First-principles data

BaSiN$_2$ (space group Cmce) was studied in PBE, where its V/N equals 15.7 A^3/atom. In experiments on it, the volume is 15.09 Å³/atom (150 K, diffraction). PdZn$_2$Cu$_3$ (space group P$\bar{3}$m1) was studied in MS2, where its V/N equals 12.6 A^3/atom. Within PET-OMat-S (machine-learned potential), C49 TiSi2 (space group Cmcm) is found to have a V/N of 14.4 A^3/atom. Experiment gives TiSi2 (Fddd) a volume of 14.14 Å³/atom (diffraction). NbTaSb$_2$O$_{10}$ (space group P1) was studied in PBE, where its V/N equals 12.2 A^3/atom. Fe$_2$B (space group I4/mcm) was studied in SevenNet-0 (machine-learned potential), where its V/N equals 9.0 A^3/atom. Experiment gives it a volume of 9.24 Å³/atom (diffraction). Mn2AlB2 MAB phase (space group Cmmm) was studied in PBEsol, where its V/N equals 8.8 A^3/atom. Experimentally, it has a volume of 9.35 Å³/atom (diffraction). Within PBE, KNaNb2O6 (space group R3) is found to have a V/N of 13.1 A^3/atom. epsilon-TaN (space group P$\bar{6}$2m) was studied in PBE, where its V/N equals 11.5 A^3/atom. When it is measured, the volume is 11.34 Å³/atom (diffraction). Pd$_4$Sb$_4$Te$_3$Se (space group R3) was studied in PBEsol, where its V/N equals 22.7 A^3/atom. Mo$_5$W (space group C2/m) was studied in PBEsol, where its V/N equals 15.4 A^3/atom. D024 Pd$_3$Ti (space group P6$_3$/mmc) was studied in PBE, where its V/N equals 15.1 A^3/atom. Experimentally, Pd3Ti (Pm-3m) has a volume of 13.94 Å³/atom (diffraction). Within PBEsol, Ta2VW3 (space group Cmmm) is found to have a V/N of 15.8 A^3/atom. Within MACE-MPA-0+D3(BJ) (machine-learned potential), ZrTiO4 (space group Pmc21) is found to have a V/N of 18.4 A^3/atom. Within r2SCAN, ZnGeN$_2$ (space group R3m) is found to have a V/N of 11.5 A^3/atom. In the lab, ZnGeN2 (Pna21) shows a volume of 11.40 Å³/atom (diffraction). MgLi$_2$ (space group Cmcm) was studied in SevenNet-l3i5 (machine-learned potential), where its V/N equals 20.5 A^3/atom. antifluorite Na$_2$Se (space group Fm$\bar{3}$m) was studied in MACE-MPA-0+D3(BJ) (machine-learned potential), where its V/N equals 25.3 A^3/atom. Experiment gives it a volume of 26.31 Å³/atom (diffraction).